Calculated properties

Calculations on TmFeAl (100) (space group Amm2, #38) with DFT-r2SCAN yield a γ$_{surf}$ of 1.51 J m-2.

With DFT-r2SCAN, we obtain for ZrTa$_{2}$Pd$_{9}$ (116) (space group I4/mmm, #139) a γ$_{surf}$ of 1.95 J m-2.

Calculations on LiCrTi$_{2}$N$_{4}$ (space group Imma, #74) with DFT-PBEsol yield a shear modulus of elasticity of 182 GPa and a modulus of elasticity in tension of 433 GPa.

Calculations on Hf8N5 (space group P-4m2) with DFT-r2SCAN yield a net magnetic moment μ of 0.00 Bohr magnetons per atom.

With DFT-r2SCAN, we obtain for D024 ZrPd$_{3}$ an E$_{form}$ of -0.85 eV atom⁻¹. When it is measured, the formation enthalpy is -338 kJ/mol, or -0.875 eV per atom.

With the study of a defect (r2SCAN+rVV10, against HSE06's band edges), we obtain for substitutional vanadium on the magnesium site in Mg$_{3}$Se$_{2}$S (space group Cc, #9) a ΔE$_{f}$ of the defect at midgap under optimal growth conditions for its formation of 1.14 eV.

With DFT-r2SCAN, we obtain for the (110) surface of AgAlTeS (space group I212121) a γ$_{surf}$ of 0.39 J m-2.

With the study of a defect (r2SCAN, against HSE06's band edges), we obtain for Ti$_{V}$ in Zn$_{4}$V$_{2}$O$_{9}$ (space group P2$_{1}$, #4) a ΔE$_{f}$ of the defect at midgap under optimal growth conditions for its formation of 0.89 eV.

Calculations on Ba$_{10}$Bi$_{4}$O$_{3}$ (space group I4/mmm, #139) with r2SCAN+rVV10, quasi-harmonic to first order yield a direction-averaged linear expansion coefficient α$_{L}$(300 K) computed with the r2SCAN functional of 17.0 ppm/K, a r²SCAN mean coefficient of linear thermal expansion (CLTE) between 300 and 1000 K of 17.5 ppm/K, a thermodynamic Gruneisen parameter γ$_{th}$ at T = 300 K from the r2SCAN meta-GGA of 1.62 and a (∂P/∂T)_V at 300 K (r2SCAN) of 1.95 MPa/K.

With DFT-r2SCAN, we obtain for antiperovskite Ca$_{3}$BiN a shear modulus of elasticity of 52 GPa and a modulus of elasticity in tension of 120 GPa.

Calculations on YTiNbO$_{6}$ (space group P2$_{1}$/c, #14) with DFT-r2SCAN yield a shear modulus of elasticity of 79 GPa and a modulus of elasticity in tension of 205 GPa.

Calculations on Ca$_{2}$PO$_{3}$N (001) (space group Pnma, #62) with r2SCAN+rVV10 yield a γ$_{surf}$ of 1.22 J m-2.